Simulation summary

## Zn₂SrBaO₂S₂ (space group Amm2), (010)-oriented surface, 9.6 Å film
PBE results
calculated band-gap energy: 2.3 eV

## Al₅LiO₈ (space group Pmna)
HSEsol results
calculated band-gap energy: 6.8 eV

## PtNiGeSi, (110) film, about 7 Å thick ({110} on the underlying tetragonal axes), with V for the outermost Ge
PBEsol results
calculated band-gap energy: 0.0 eV

## As₂Se₃ (space group P2₁/c), free-standing 2D crystal, 2 layers
PBE+D3(BJ) results
calculated band-gap energy: 1.1 eV
observed: bulk As2Se3 (P21/c): band gap = 1.85 eV

## GeSiN₂O (space group Cc)
LDA results
calculated band-gap energy: 3.8 eV

## Cs2ClBr (space group R-3m), (10-10) surface, 4.4 Å film
PBEsol results
calculated band-gap energy: 3.4 eV

## Ni₂FeMn (space group P4/mmm)
PBEsol results
calculated band-gap energy: 0.0 eV

## Ga₄In₄SeS₃Te₄, free-standing 2D crystal
HSE06@PBE results
calculated band-gap energy: 2.2 eV

## Ga₂Se₃ (space group P6₁22), (0001)-oriented surface, 12.8 Å film
HSE06@PBE results
calculated band-gap energy: 2.0 eV
observed: bulk Ga2Se3 (Cc): band gap = 2.28 eV (optical absorption edge)

## TiZrSe₂Te₂ (space group Pm), free-standing 2D crystal, 3 layers
r2SCAN results
calculated band-gap energy: 0.0 eV

## BiSb₃S₆ (space group Cm)
HSE06@PBE results
calculated band-gap energy: 1.7 eV

## Sn₂CdZnO₆ (space group R3)
PBE results
remark: doubtful
calculated band-gap energy: 1.1 eV

## GaKF₄ (space group I-4m2), (100)-oriented surface, 3.7 Å film
HSE06 results
remark: doubtful: the result may owe much to the strain of another method's geometry
calculated band-gap energy: 6.7 eV

## ZnCd₂S₂Se (space group I-4m2), (100)-oriented surface, 6.1 Å film
PBE+D3 results
calculated band-gap energy: 1.6 eV

## SiWO₄ (space group Cmmm), (100)-oriented surface, 9.5 Å film
PBE results
calculated band-gap energy: 0.0 eV

## GaAl₅As₆ (space group P31m), (10-10)-oriented surface, 6.1 Å film
HSE06@PBE results
calculated band-gap energy: 1.6 eV